First-principles data

LDA gives In5Cl9 in R-3c, #167 (pressure: 6 GPa) a conduction-band effective mass of 0.46 m_0. optB88-vdW gives ordered Hf0.5Zr0.5F4 in P2, #3 (remark: doubtful) a conduction-band effective mass of 4.75 m_0. BLYP predicts that Al2PAs in R3m has a conduction-band effective mass of 0.36 m_0. AM05 predicts that InAlO3 in R3c, #161 has a conduction-band effective mass of 0.29 m_0. optB88-vdW gives CaC2-type BaO2 (-1% [100] uniaxial strain) a conduction-band effective mass of 0.57 m_0. WC predicts that vacancy-ordered double perovskite PtCs2Cl6 (-0.5% [111] uniaxial strain) has a conduction-band effective mass of 0.88 m_0. PBE predicts that ordered Si0.5Ge0.5O2 in P2_1, #4 has a conduction-band effective mass of 0.56 m_0. LDA gives ordered Sn0.125Si0.875C in P3m1, #156 a conduction-band effective mass of 0.40 m_0. PBE predicts that NbScO4 in P-4m2, #115 (remark: doubtful) has a conduction-band effective mass of 0.63 m_0. LDA predicts that Cu2O in Pn-3m (+1.2% biaxial strain in the (001) plane) has a conduction-band effective mass of 0.96 m_0. Experiment gives unstrained Cu2O (cuprite, Pn-3m) an electron mass of 0.99 m_e. PBE+D3(BJ) gives AlB5As6 in P-62m, #189 (remark: doubtful: the gap is so narrow that the bands may be inverted) a conduction-band effective mass of 0.28 m_0. rev-vdW-DF2 predicts that PbGeO2 in Cmc2_1, #36 has a conduction-band effective mass of 0.34 m_0. LDA predicts that BiGaO4 in P3_121, #152 has a conduction-band effective mass of 0.39 m_0. PBE predicts that HfZrTi2O8 in Cm (+1.12% shear strain between [010] and [100]) (remark: doubtful) has a conduction-band effective mass of 1.98 m_0. optB88-vdW predicts that Ta2HfCaO8 in P2, #3 (-0.8% [001] uniaxial strain) (remark: doubtful) has a conduction-band effective mass of 1.52 m_0. PBE predicts that NbTaO5 in Pm, #6 (-1.5% [001] uniaxial strain) (remark: doubtful) has a conduction-band effective mass of 0.69 m_0. PBEsol predicts that Au2Rb5CsGe8 in Pmm2, #25 has a conduction-band effective mass of 0.65 m_0. PBE predicts that ZnSiN2 in R3m, #160 has a conduction-band effective mass of 0.20 m_0. WC predicts that matlockite PbFCl (ε_biax = +3% in the (001) plane, all other strains zero) has a conduction-band effective mass of 0.47 m_0. r²SCAN+D3(BJ) predicts that SnZnO2 in P4mm, #99 has a conduction-band effective mass of 0.52 m_0. PBE+U gives TiAl2SrO6 in I-42m, #121 a conduction-band effective mass of 1.49 m_0. LDA predicts that ordered Al1.5Ga0.5S3 in R3, #146 has a conduction-band effective mass of 0.72 m_0. PBE+D3(BJ) gives PAsO4 in Pnma (-0.8% biaxial strain in the (001) plane) (remark: doubtful) a conduction-band effective mass of 1.17 m_0. PBE gives NbTaLi2O6 in R3, #146 (remark: doubtful) a conduction-band effective mass of 1.50 m_0.